At the HSE06 hybrid DFT level, V5O4(BO3)2 (P2_12_12, No. 18) shows a calculated bandgap of 1.69 eV.

At the r2SCAN meta-GGA level, CuAl2O4 (Cm, No. 8) shows a saturation magnetisation μ_0M_s of 0.18 T and a spin polarization at the Fermi level of -100 %.

According to r2SCAN meta-GGA, BaPt6B4 (P-3m1, No. 164) has an imaginary part of the dielectric constant due to interband transitions at 3 eV of 7.5 and an imaginary part of the dielectric constant due to interband transitions at 5 eV of 8.4.

At the r2SCAN meta-GGA level, full-Heusler Fe2VAl shows a ratio of bulk to shear moduli (K/G) of 1.46, a longitudinal acoustic velocity of 8.11 km s⁻¹, a shear-wave speed cs of 4.85 km s⁻¹, an average sound velocity of 5.37 km s⁻¹, a θD of 712 K and an amorphous limit of the lattice thermal conductivity of 2.0 W/m-K.

According to r2SCAN+rVV10, La2NIBr2 (C2/m, No. 12) has a ⟨q_Bader⟩(La) of 1.89 e, a ⟨q_Bader⟩(N) of -1.71 e, a ⟨q_Bader⟩(I) of -0.67 e and a ⟨q_Bader⟩(Br) of -0.70 e.

According to r2SCAN+rVV10, C8H10FeN4O6S2 (P-1, No. 2) has a C11 of 64.5 GPa, a C12 of 33.2 GPa, a C13 of 21.1 GPa, a C22 of 41.4 GPa, a C23 of 29.2 GPa and a C33 of 59.9 GPa.

At the r2SCAN meta-GGA level, KClO2 (Cmcm, No. 63) shows a nearest-neighbour Cl–O distance of 1.57 angstrom and a nearest-neighbour K–O distance of 2.80 angstrom.

At the r2SCAN meta-GGA level, Sr2YPd9 (R-3m, No. 166) shows a Vzz at the Sr nucleus of 0.04 ×10²¹ V/m², a Vzz at the Y nucleus of 9.06 ×10²¹ V/m² and a ηQ(Y) of 0.00.

At the r2SCAN+rVV10 level, Tl3CeSb3Se8 (R-3m, No. 166) shows a Vzz at the Tl nucleus of -7.24 ×10²¹ V/m², a ηQ(Tl) of 0.19, a Vzz at the Sb nucleus of 2.53 ×10²¹ V/m², a ηQ(Sb) of 0.31, a magnitude of the Sb quadrupole coupling constant of 33.2 MHz and a max. NQR freq. (Sb) of 9.79 MHz.

According to r2SCAN+rVV10, SrNpBr6 (R-3, No. 148) has an E_hull of 5 meV atom⁻¹, an atomization energy per atom of 3.87 eV/atom, a crystallographic density Dx of 4.78 g/cm³ and a formation energy E_f calculated with spin–orbit coupling (SOC) of -1.898 eV/atom.

At the r2SCAN meta-GGA level, AmPd2 (Fd-3m) shows an imaginary part of the dielectric constant due to interband transitions at 0.5 eV of 44, an imaginary part of the dielectric constant due to interband transitions at 0.75 eV of 34, an imaginary part of the dielectric constant due to interband transitions at 1 eV of 35, an imaginary part of the dielectric constant due to interband transitions at 1.25 eV of 26, an imaginary part of the dielectric constant due to interband transitions at 1.5 eV of 30 and an imaginary part of the dielectric constant due to interband transitions at 2 eV of 24.

According to r2SCAN+U, FrNiAlF6 (Imma, No. 74) has an E_hull of 0.0 meV atom⁻¹, a crystallographic density Dx of 5.41 g/cm³ and a formation energy E_f calculated with spin–orbit coupling (SOC) of -3.234 eV/atom.

According to r2SCAN meta-GGA, CuP2 (C2/c, No. 15) has a mean atomic volume of 15.9 Å^3/atom. Experiment gives CuP2 (P21/c) a volume of 16.14 Å³/atom (diffraction).

At the r2SCAN meta-GGA level, Li2PaCl6 (P42/mnm) shows a μ_Pa of 0.93 Bohr magnetons.

At the r2SCAN+rVV10 level, Zr(HPO3)2 (P-3m1, No. 164) shows a Vzz at the Zr nucleus of 3.39 ×10²¹ V/m², a ηQ(Zr) of 0.00, a magnitude of the Zr quadrupole coupling constant of 14.4 MHz, a max. NQR freq. (Zr) of 4.33 MHz, a Vzz at the H nucleus of 1.73 ×10²¹ V/m² and a ηQ(H) of 0.00.

At the r2SCAN+rVV10 level, BaIn2ThCl8 (Pmmm, No. 47) shows a nearest-neighbour Th–Cl distance of 2.77 angstrom, a nearest-neighbour In–Cl distance of 3.03 angstrom and a nearest-neighbour Ba–Cl distance of 3.10 angstrom.

At the r2SCAN+rVV10 level, InNbTe2 (P-6m2, No. 187) shows an imaginary part of the dielectric constant due to interband transitions at 0.5 eV of 46, an imaginary part of the dielectric constant due to interband transitions at 0.75 eV of 44, an imaginary part of the dielectric constant due to interband transitions at 1 eV of 13, an imaginary part of the dielectric constant due to interband transitions at 1.25 eV of 7.7, an imaginary part of the dielectric constant due to interband transitions at 1.5 eV of 7.3 and an imaginary part of the dielectric constant due to interband transitions at 2 eV of 13.

According to r2SCAN meta-GGA, Y5IrPd4 (P4/mmm, No. 123) has a width of the photon-energy range with hyperbolic dispersion of 0.00 eV and an average interband ε₂ between 800 and 2500 nm of 13.

According to r2SCAN meta-GGA, ScZrPdZn (P4mm, No. 99) has an unscreened plasma energy of the conduction electrons of 3.29 eV, a lowest of the three principal unscreened plasma energies of 2.83 eV, an energy of the lowest plasmon mode of 12.98 eV, a plasmonic quality factor −ε1/ε2 at 633 nm of 0.30, a solar absorptance αs (opaque) of 42 % and a luminous transmittance T_lum for a 10 nm thin film of 32 %.

According to r2SCAN+U+rVV10, CsRb2CrCl6 (P2_1/c, No. 14) has an E_hull of 45 meV atom⁻¹ and a crystallographic density Dx of 3.02 g/cm³.

At the r2SCAN+SOC level, Li2SnS3 (C2/c, No. 15) shows a r2SCAN Eg w/ SOC of 1.81 eV. Experiment gives it a band gap of 2.38 eV (monoclinic).

At the r2SCAN meta-GGA level, MnCu5Ga2 (P4/mmm, No. 123) shows an average atomic basin volume of manganese from Bader analysis of 11.4 Å3, an average atomic basin volume of copper from Bader analysis of 12.5 Å3 and an average atomic basin volume of gallium from Bader analysis of 13.5 Å3.

At the r2SCAN meta-GGA level, BaAu3Si (R3m) shows a formation energy per atom of -0.61 eV/atom.

At the r2SCAN meta-GGA level, FeRhPt3 (Cmcm, No. 63) shows a mean atomic volume of 14.5 Å^3/atom.